In(1 0 1) surface (I4/mmm, #139), t_film = 10.8 Å
functional: DFT (PBEsol)
calculated bandgap energy: 0.00 eV
observed: bulk In (I4/mmm): band gap 0 eV (a metal, no gap)

BaSi(0 0 1) surface (Cmcm, #63), t_film = 10.2 Å
functional: DFT (PBEsol)
calculated bandgap energy: 0.00 eV

K2PdAs2 (Cmcm, #63)
functional: DFT (r2SCAN)
calculated bandgap energy: 0.91 eV

TiSiO4 (C2, #5)
functional: hybrid DFT (HSE06)
calculated bandgap energy: 5.46 eV

HfO2(0 1 0) surface (Pca21, #29), t_film = 5.0 Å
functional: HSE06@PBE
calculated bandgap energy: 5.19 eV
observed: bulk HfO2 (phase not stated): band gap 5.9 eV

Si-I(1 1 0) surface, 5.8 Å thick hydrogen-passivated film
functional: SCAN
calculated bandgap energy: 1.78 eV
observed: bulk Si (cubic, Fd-3m): band gap 1.12 eV (298 K)

HfC (P63mc), (11-20) surface, 9.4 Å film
functional: DFT (PBE)
calculated bandgap energy: 0.00 eV

Pt4Te5S3 (P3m1, #156)
functional: hybrid DFT (HSE06)
calculated bandgap energy: 0.00 eV

ZrGeO4 (Cmmm, #65)
functional: DFT (PBEsol)
calculated bandgap energy: 1.36 eV

B2 MgAu(1 1 0) surface, t_film = 6.9 Å
functional: DFT (PBEsol)
calculated bandgap energy: 0.00 eV

PtPdSe4(0 0 1) surface (P21/c, #14), t_film = 5.9 Å
functional: HSE06@PBE
calculated bandgap energy: 1.64 eV

ScAlN2 (P3m1, #156)
functional: DFT (PBE)
calculated bandgap energy: 3.32 eV

SnCa3Hf4O12 (Im-3, #204)
functional: DFT (PBE)
calculated bandgap energy: 4.29 eV

PbSnSSe(11-20) surface (R3m, #160), t_film = 4.2 Å
functional: DFT (PBEsol)
calculated bandgap energy: 1.33 eV

GaAlNAs (P3m1, #156)
functional: PBEsol+D3
calculated bandgap energy: 0.00 eV

ScLaBiFeO6 (R3, #146)
functional: DFT (PBEsol)
remark: not the ground state
calculated bandgap energy: 0.80 eV

zincblende GaP(1 1 0) surface, t_film = 3.8 Å
functional: PBE+D3
calculated bandgap energy: 1.86 eV
observed: bulk GaP (sphalerite, F-43m): band gap 2.24 eV (298 K)

Ge3H, freestanding sheet, Cl substitution at the outermost H sites
functional: MS2
calculated bandgap energy: 0.66 eV

Bi3SbSeTe5 (Cm), sheet, 1 layer
functional: DFT (LDA)
calculated bandgap energy: 0.79 eV

MgCd4HgSe6 (Cm, #8)
functional: PBE0@PBE
calculated bandgap energy: 2.02 eV

Cs2TeBr5Cl (I4mm, #107)
functional: DFT (PBEsol)
calculated bandgap energy: 1.97 eV

AgCl, film, in (001) orientation,, with a thickness of about 11 Å
functional: r2SCAN+rVV10
calculated bandgap energy: 1.56 eV

B1 CaSe(1 1 0) surface, t_film = 8.4 Å
functional: hybrid DFT (HSE06)
calculated bandgap energy: 2.89 eV
observed: bulk CaSe (NaCl type, Fm-3m): band gap 3.85 eV (single crystal, 2 K, indirect, X conduction band to Gamma valence band)

3R-WS2, freestanding sheet, 3 layers thick
functional: HSE06@PBE
calculated bandgap energy: 1.77 eV
observed: WS2 (R3m): optical gap 2.02 eV (film, 1 layer, photoluminescence band centre)

wurtzite MgTe(11-20) surface, t_film = 16.0 Å
functional: DFT (PBEsol)
calculated bandgap energy: 2.55 eV
observed: bulk MgTe (β, wurtzite, P63mc): band gap 3.49 eV (direct)

NbWO4, (010) film, about 11 Å thick ({110} on the underlying tetragonal axes), with S for the outermost O
functional: DFT (PBE)
calculated bandgap energy: 0.00 eV

rutile GeO2 (P42/mnm)
functional: DFT (PBEsol)
calculated bandgap energy: 1.57 eV
observed: band gap 4.6 eV (rutile, single crystal, spectroscopic ellipsometry)

Cu5Zn2(11-20) surface (R-3m, #166), t_film = 6.6 Å
functional: DFT (PBEsol)
calculated bandgap energy: 0.00 eV

MgGeN2 (P3m1), (11-20) surface, 9.6 Å film
functional: revPBE+D3(BJ)
calculated bandgap energy: 0.90 eV
observed: MgGeN2 (Pna21): band gap 4.28 eV (film, optical transmittance)

SrCa5SnGeO2 (Amm2)
functional: DFT (r2SCAN)
remark: doubtful: so small a gap may close between the k-points
calculated bandgap energy: 0.03 eV

Sc2Cd2InGaC4 (I-42m, #121)
functional: GW (G₀W₀@PBE)
calculated bandgap energy: 0.67 eV

InSb (P4/nmm), sheet, 2 layers
functional: PBE+D3(BJ)
calculated bandgap energy: 0.00 eV
observed: bulk InSb (zincblende, F-43m): band gap 0.18 eV (298 K)